Calculated properties

* SrPdP (space group #109), uniaxial [100] strain of -0.5%: DFT-HSE06 computed bandgap energy 0.0 eV
* MgTaRh2 (space group Fm-3m): DFT (LDA) mean density of states in a window of roughly ±0.2 eV centred on EF 0.736 states/eV per atom, average vF 3.194 10⁵ m/s
* Mn2CoSn (space group #216), uniaxial [111] strain of -2.4%: revTPSS net spin moment 2.0 μB/atom; vs experiment: unstrained Mn2CoSn (F-43m): saturation moment per atom = 0.745 μB (polycrystal, 5 K, SQUID)
* Sc4PtAg3 (space group #123): PET-OMat-S (machine-learned potential) wavenumber of the lowest-lying optical phonon at the Brillouin zone centre (negative if imaginary) 51.11 cm^-1
* Mg3Hf3NiPd5 (space group Cmm2), at 16 GPa: DFT-PBEsol mean atomic volume 15 A^3/atom
* Pd9InSb2 (space group #164): MACE-MPA-0 (machine-learned potential) mean atomic volume 17 A^3/atom
* MgPb4Se2Te3 (space group #160): DFT-r2SCAN orientationally averaged effective hole mass (harmonic average) 0.720 m_0
* Al4CO4 (space group #36), uniaxial [001] strain of +2.25%: DFT-r2SCAN mean atomic volume 12 A^3/atom; vs experiment: unstrained Al4CO4 (Cmc21): volume = 12.46 Å³/atom (diffraction)
* Pb2HgS3 (space group Cmcm): PET-MAD-S 1.6 (machine-learned potential) wavenumber of the lowest-lying optical phonon at the Brillouin zone centre (negative if imaginary) -39.20 cm^-1
* Cd3HgS4 (space group #160): PET-OMat-S (machine-learned potential) wavenumber of the lowest-lying optical phonon at the Brillouin zone centre (negative if imaginary) 26.44 cm^-1
* CaMg2Ga2 (space group #139): DFT-PBEsol formation energy from the elements -0.3 eV/atom
* NaLiBeS2 (space group Ima2): DFT-PBEsol (remark: doubtful) orientationally averaged effective hole mass (harmonic average) 1.066 m_0
* Ca2AlTaO6 (space group Fm-3m): r2SCAN+D3(BJ) effective mass of electrons 0.78 m_0
* CuSi2P3 (space group #44), (100) in-plane biaxial strain of -3%: DFT-r2SCAN lattice parameter a 3.757 Å, lattice parameter b 10.69 Å, cell length c 5.111 Å, crystal density 3.440 g/cm3, average nearest-neighbor distance ⟨dNN⟩ 2.199 Å, smallest first-neighbour distance of copper 2.223 Å
* Hg2Zn2S3Te (space group #156): DFT-r2SCAN wavenumber of the lowest-lying optical phonon at the Brillouin zone centre (negative if imaginary) 16.37 cm^-1
* YCo3B2 (space group #191), under 5 GPa pressure: DFT-PBEsol mean atomic volume 10 A^3/atom; vs experiment: YCo3B2 (P6/mmm) at ambient pressure: volume = 11.01 Å³/atom (diffraction)
* Ba2Cu (space group #139): HISS computed bandgap energy 0.0 eV
* MgZnO2 (space group #156), +4.5% strain along [0001], no Poisson relaxation: M06-2X computed bandgap energy 6.5 eV; vs experiment: Mg0.5Zn0.5O (alloy): band gap = 4.5 eV (film, metastable solid solution)
* Ag2H6As2IBr (space group #6): DFT-PBEsol Hill-averaged shear modulus GH 4.13 GPa, Hill Young's modulus EH 10.79 GPa, Poisson's ratio (Voigt–Reuss–Hill average) 0.306, longitudinal wave velocity of the polycrystalline aggregate 1.823 km s⁻¹, transverse acoustic velocity vT in polycrystalline form 0.964 km s⁻¹
* Ga3AlN3Sb (space group #156): SG4 formation energy from the elements -0.3 eV/atom
* LaCoAl5 (space group P4/mmm): r2SCAN-L mean density of states in a window of roughly ±0.2 eV centred on EF 0.281 states/eV per atom
* Rb3YI6 (space group #148): DFT-HSE06 compression modulus 9 GPa
* HgSnN2 (space group I-42d), on the lattice of CdSnN2: PET-OMat-S (machine-learned potential) wavenumber of the lowest-lying optical phonon at the Brillouin zone centre (negative if imaginary) 57.72 cm^-1
* CsCl-type MgTl: DFT-r2SCAN mean density of states in a window of roughly ±0.2 eV centred on EF 0.346 states/eV per atom, average vF 14.56 10⁵ m/s
* Ti4IrRh3Sb4 (space group P-43m): DFT-PBEsol orientationally averaged effective hole mass (harmonic average) 0.669 m_0, Hill-averaged shear modulus GH 62.86 GPa, Hill Young's modulus EH 166.9 GPa, highest phonon frequency at q = 0 for the cell used in the calculation 277.0 cm^-1, formation energy referenced to the F-43m phases of TiRhSb and TiIrSb 0.062 meV per atom, Poisson's ratio (Voigt–Reuss–Hill average) 0.327
* Ca2CdZn2Te5 (space group #119): DFT-HSE06 formation energy from the elements -1.0 eV/atom
* BaLaNO (space group #160), (10-10) in-plane biaxial strain of +1%: MACE-MPA-0 (machine-learned potential) wavenumber of the lowest-lying optical phonon at the Brillouin zone centre (negative if imaginary) 41.45 cm^-1
* Cu2NiPt (space group #123), keeping the Cu2NiCo lattice: DFT-r2SCAN average nearest-neighbor distance ⟨dNN⟩ 2.452 Å, average Pt-site bond length (12 nearest neighbors) 2.518 Å
* NbMo2C (space group Cmcm): DFT-HSE06 mean atomic volume 13 A^3/atom
* Al4P2AsSb (space group #38): DFT-r2SCAN computed Eg^dir 0.950 eV
* L12 Ni3In: rVV10 computed bandgap energy 0.0 eV; vs experiment: Ni3In (P63/mmc): band gap = 0 eV (a metal, no gap)
* Mg3CdZn2Se6 (space group #1): r2SCAN+rVV10 mean atomic volume 25 A^3/atom